Computed values

| compound | symmetry | system | theory | remark | result | measured |
|---|---|---|---|---|---|---|
| Ge6SiC5 | Cm | at 8 GPa | r2SCAN meta-GGA | - | cell volume per atom 12.6 A^3/atom | - |
| lonsdaleite-type elemental tin | - | - | PET-MAD-S 1.6 (machine-learned potential) | - | cell volume per atom 35.5 A^3/atom | Sn (I41/amd): volume = 27.06 Å³/atom (298 K, diffraction) |
| Rb₂PbSnBr₆ | P4/mmm, No. 123 | - | PET-OMat-S+D3(BJ) (machine-learned potential) | - | cell volume per atom 40.1 A^3/atom | - |
| cubic double perovskite Sr$_2$MgTeO$_6$ | - | - | DFT (PBEsol) | - | formation enthalpy -2.38 eV per atom | - |
| Bi$_2$Ca$_2$Se$_5$ | No. 164 | - | rev-vdW-DF2 | - | formation enthalpy -1.14 eV per atom | - |
| CaZrIr6Si4 | P6/mmm | - | MACE-MPA-0 (machine-learned potential) | without LO-TO splitting | ω$_{max}$(Γ) 457 cm-1 | - |
| ordered In$_{0.25}$Ga$_{0.75}$Se | No. 156 | under biaxial strain of -1.5% in the (0001) plane | PBE+D3(BJ) | - | cell volume per atom 25.0 A^3/atom | - |
| SnAgNaCdSe$_4$ | No. 5 | pressurized to 2 GPa | HSE06@PBE | - | theoretical min. direct gap 1.363 eV | - |
| SnCuO$_2$ | No. 129 | - | rev-vdW-DF2 | - | density of electronic states g(E) within roughly 0.2 eV on either side of the Fermi level 0.376 states/eV per atom | - |
| Re$_2$YSiC | No. 63 | - | LAK | - | density of electronic states g(E) within roughly 0.2 eV on either side of the Fermi level 0.393 states/eV per atom | - |
| VAuO$_2$ | No. 166 | - | DFT-LDA | doubtful: it relaxed to a cell whose proportions differ from the given one's by over 8% | cell volume per atom 12.2 A^3/atom | - |
| Mn$_2$BiSbO$_6$ | No. 146 | under biaxial strain of +2.25% in the (0001) plane | PBE+U | - | largest atomic spin magnetic moment 4.029 μB | - |
| Na3Fe3NiO8 | R-3m | - | DFT (PBEsol) | doubtful | formation enthalpy -1.42 eV per atom | - |
| SnMn$_3$ | No. 194 | under biaxial strain of +0.8% in the (0001) plane | DFT (PBEsol) | - | largest atomic spin magnetic moment 1.619 μB; strain energy per atom 1.852 meV atom⁻¹; avg. in-plane stress (+ = tension) 2.667 GPa | unstrained SnMn3 (P63/mmc): ordered moment = 3 μB (for Mn, by neutron diffraction) |
| monoclinic lutetium(III) oxide | - | - | PW91 | - | theoretical min. direct gap 3.915 eV | Lu2O3 (cubic, Ia-3): band gap = 5.8 eV |
| bismuth iron oxide | No. 160 | - | DFT (PBE) | - | cell volume per atom 13.3 A^3/atom | BiFeO3 (R3c): volume = 12.48 Å³/atom (diffraction) |
| SnTiPb$_2$O$_6$ | No. 123 | - | r²SCAN+rVV10 | doubtful | average electron effective mass 0.79 m0 | - |
| PtCo$_4$Si$_{10}$ | No. 12 | - | RPBE | doubtful: it includes the strain energy of another functional's geometry | formation enthalpy -0.42 eV per atom | - |
| Ag$_2$H | No. 164 | - | PET-OMAD-S (machine-learned potential) | - | cell volume per atom 12.0 A^3/atom | - |
| FeBN$_2$ | No. 187 | - | DFT-LDA | doubtful: it relaxed to a cell whose proportions differ from the given one's by over 8% | cell volume per atom 9.8 A^3/atom | - |
| InAlGa₆P₈ | Pm | uniaxially strained by +0.8% along [010] | CHGNet 0.3.0+D3(BJ) (machine-learned potential) | - | strain energy per atom 0.175 meV atom⁻¹; longitudinal stress in uniaxial tension (+) or compression (−) 0.346 GPa | - |
| LuNbO4 | I41/amd | - | r²SCAN+rVV10 | - | directionally averaged hole effective mass (harmonic mean) 1.387 m0 | - |
| ZnPtSeTe | No. 123 | - | DFT-LDA | - | density of electronic states g(E) within roughly 0.2 eV on either side of the Fermi level 0.349 states/eV per atom; ⟨v$_F$⟩ 9.442 10⁵ m/s | - |
| simple cubic elemental antimony | - | pressurized to 1 GPa | r2SCAN meta-GGA | - | cell volume per atom 28.9 A^3/atom | Sb (Pm-3m) at ambient pressure: volume = 31.55 Å³/atom (diffraction) |
| Ca2TiVO6 | P4/mmm | - | HSE06 hybrid DFT | doubtful | largest atomic spin magnetic moment 0.783 μB | - |
| InGaAsSb | No. 156 | under biaxial strain of +1.5% in the (0001) plane | PET-OMAD-S (machine-learned potential) | - | strain energy per atom 3.698 meV atom⁻¹; avg. in-plane stress (+ = tension) 1.393 GPa | - |
| NiCoGeSi | No. 4 | (001) plane strained biaxially by +1.6%, remaining dimensions unchanged | DFT (PBE) | - | density of electronic states g(E) within roughly 0.2 eV on either side of the Fermi level 0.511 states/eV per atom; strain energy per atom 6.609 meV atom⁻¹; avg. in-plane stress (+ = tension) 5.242 GPa | - |
| AsMnO$_3$ | No. 107 | - | rev-vdW-DF2 | - | formation enthalpy -1.23 eV per atom | - |
| ordered Ta$_{0.5}$Nb$_{0.5}$P$_2$ | No. 8 | uniaxial strain ∥ [100]: +1.5% | DFT (PBE) | - | longest Nb–neighbour distance in the first coordination sphere 2.651 Å; average lateral strain -0.293 % | - |
| ordered Hf$_{0.5}$Ti$_{0.5}$S$_3$ | - | 2D slab | DFT (PBEsol) | - | length of lattice vector a 3.476 Å; b 4.972 Å; mean distance to the closest neighbouring atom 2.295 Å; thickness between the outermost atoms 5.745 Å; shortest center-to-vertex distance in the Ti coordination polyhedron 2.480 Å; longest Ti–neighbour distance in the first coordination sphere 2.627 Å | - |
| ordered Ti$_{0.5}$Zr$_{0.5}$O$_2$ | No. 166 | - | DFT (PBE) | - | cell volume per atom 10.4 A^3/atom | - |
| dimercury dichloride | No. 139 | (100) plane strained biaxially by +2%, remaining dimensions unchanged | r²SCAN+D3(BJ) | - | strain energy per atom 4.093 meV atom⁻¹; avg. in-plane stress (+ = tension) 1.302 GPa | - |